* CdZn₃O₄ in R3m, (11-20)-plane biaxial strain: -2.4%: HSE06 cell parameter a 3.262 angstrom, unit-cell parameter c 32.12 angstrom, density ρ 6.122 g/cc, average nearest-neighbour interatomic distance 1.973 angstrom, distance from cadmium to the closest atom in its first coordination shell 2.118 angstrom, maximum distance from Cd to its first-shell neighbors 2.177 angstrom
* InB₃N₄ in Cm, (001)-plane biaxial strain: +0.5%: r2SCAN cell parameter a 9.524 angstrom, b 2.667 angstrom, unit-cell parameter c 5.699 angstrom, density ρ 4.828 g/cc, average nearest-neighbour interatomic distance 1.570 angstrom, distance from nitrogen to the closest atom in its first coordination shell 1.468 angstrom
* fergusonite LaNbO4 in C2/c, -2.4% biaxial strain in the (001) plane: r2SCAN cell parameter a 7.236 angstrom, b 11.29 angstrom, unit-cell parameter c 5.186 angstrom, density ρ 6.001 g/cc, average nearest-neighbour interatomic distance 1.975 angstrom, distance from niobium to the closest atom in its first coordination shell 1.851 angstrom; vs experimental value: LaNbO4 (C2/c): a = 7.358, b = 11.538, c = 5.213 Å (single crystal, single-crystal X-ray diffraction, on the paper's own axes); unstrained LaNbO4 (monoclinic, C2/c): density = 5.906 g/cm³ (powder, X-ray density, XRD unit cell)
* beta-W-type Nb₃In, at 3 gigapascals: r2SCAN cell parameter a 5.277 angstrom, density ρ 8.892 g/cc, average nearest-neighbour interatomic distance 2.717 angstrom, distance from indium to the closest atom in its first coordination shell 2.950 angstrom, maximum distance from In to its first-shell neighbors 2.950 angstrom, volume change -1.792 %; vs experimental value: Nb3In (A15, Pm-3n) at ambient pressure: a = 5.3 Å
* LaFe₂Ge₂ in I4/mmm: r2SCAN cell parameter a 4.122 angstrom, unit-cell parameter c 10.11 angstrom, density ρ 7.657 g/cc, average nearest-neighbour interatomic distance 2.510 angstrom; vs experimental value: a = 4.11, c = 10.581 Å (CeAl2Ga2 type)
* TaMo₂S₅Se in P3m1: rVV10 cell parameter a 3.292 angstrom, unit-cell parameter c 18.54 angstrom, density ρ 5.841 g/cc, average nearest-neighbour interatomic distance 2.473 angstrom
* TiNbWN₃ in Cm: PBEsol cell parameter a 7.493 angstrom, b 2.873 angstrom, unit-cell parameter c 5.703 angstrom, density ρ 10.14 g/cc, average nearest-neighbour interatomic distance 2.140 angstrom, angle β between the conventional lattice vectors a and c 102.2 °
* CsRb3K2As2 in P3m1, +1% uniaxial strain along [0001]: r2SCAN cell parameter a 5.891 angstrom, unit-cell parameter c 11.16 angstrom, density ρ 3.056 g/cc, average nearest-neighbour interatomic distance 3.539 angstrom, distance from arsenic to the closest atom in its first coordination shell 3.401 angstrom, maximum distance from As to its first-shell neighbors 3.891 angstrom